Calculated properties

| formula | space group | theory | V/N [Å³ per atom] | lab value |
|---|---|---|---|---|
| Rb4GeO4 | P21/c, monoclinic | r2SCAN | 20.8 | volume 20.65 Å³/atom (diffraction) |
| SnNa4Si2Se6 | C2, monoclinic | r2SCAN | 25.0 | - |
| PaCdKCl6 | P-31c, trigonal | r2SCAN+rVV10 | 30.8 | - |
| Ra2NF | R-3m, rhombohedral | r2SCAN+rVV10 | 24.8 | - |
| Zn2HfY | P4/mmm, tetragonal | r2SCAN | 19.9 | - |
| Cs2RbNiBr6 | P-3m1 | r2SCAN+U+rVV10 | 39.0 | - |
| C16H11AgN4O3 | P-1, triclinic | r2SCAN+rVV10 | 10.6 | - |
| Bi2SbTe | R-3m, rhombohedral | r2SCAN+rVV10 | 32.3 | - |
| Rb3Nd2BiSe6 | C2/m | r2SCAN+rVV10 | 32.0 | - |
| C16H20FeN14S2 | P-1, triclinic | r2SCAN+rVV10 | 9.8 | - |
| Y2MnPt4Ga3 | P-4m2 | r2SCAN | 18.3 | - |
| ErSi | Pnma, orthorhombic | r2SCAN | 20.8 | ErSi (Cmcm): volume 20.49 Å³/atom (diffraction) |
| Ga2Zn5La5 | C2/m, monoclinic | r2SCAN | 25.6 | - |
| KCaSiO4H | P21, monoclinic | r2SCAN | 12.7 | - |
| GaAu4Ag3 | Immm, orthorhombic | r2SCAN | 17.3 | - |
| SrPt2Zn2 | I4/mmm | r2SCAN | 19.7 | - |